We ran DFT (PBEsol) on TaVN in P4/nmm and found that its ΔHf is -0.99 eV atom⁻¹.
In the lab, LiZnP (F-43m) shows a volume of 16.08 Å³/atom (diffraction). When half-Heusler LiZnP is calculated with DFT (PBEsol), the average volume per atom is 15.2 Å³ per atom.